With r²SCAN, we obtain for NbVO5 (Cc, No. 9) a bulk modulus K of 43 GPa.
With r²SCAN, we obtain for Fe6CoAl (P4/mmm, No. 123) a bulk modulus K of 174 GPa.
With r²SCAN+rVV10, we obtain for corundum-type Mg4Nb2O9 a bulk modulus K of 164 GPa.
With r²SCAN, we obtain for TaMn2Pd9 (P4/mmm) a bulk modulus K of 176 GPa.
With r²SCAN, we obtain for La5Sb3 (P63/mcm, No. 193) a bulk modulus K of 55 GPa.
Calculations on LiTiO2 (I41/amd, No. 141) with r²SCAN yield a bulk modulus K of 174 GPa.
Calculations on Zr2Al3 (Fdd2, No. 43) with r²SCAN yield a bulk modulus K of 115 GPa.
Calculations on NaCu3F7 (C2/c) with r²SCAN+U yield a bulk modulus K of 73 GPa.
Calculations on Zn3MnS4 (P3m1, No. 156) with r²SCAN+U yield a bulk modulus K of 73 GPa.
With r²SCAN, we obtain for Mg2Zn3Al (R-3m, No. 166) a bulk modulus K of 72 GPa.
Calculations on LiGa (Fd-3m, No. 227) with r²SCAN yield a bulk modulus K of 51 GPa.
Calculations on Nb2Se (C2/m) with PBEsol yield a bulk modulus K of 134 GPa.
With r²SCAN, we obtain for orthorhombic NdCoO3 (Pnma, No. 62) a bulk modulus K of 200 GPa. Experiment gives NdCoO3 (Pnma) a bulk modulus of 165 GPa (295 K, lattice parameters under high pressure).
Calculations on S-phase MgCuAl2 with r²SCAN yield a bulk modulus K of 87 GPa.
With PBEsol, we obtain for Sc2WC2 (C2/m, No. 12) a bulk modulus K of 160 GPa.
Calculations on PtVO3 (P-1, No. 2) with r²SCAN+U yield a bulk modulus K of 162 GPa.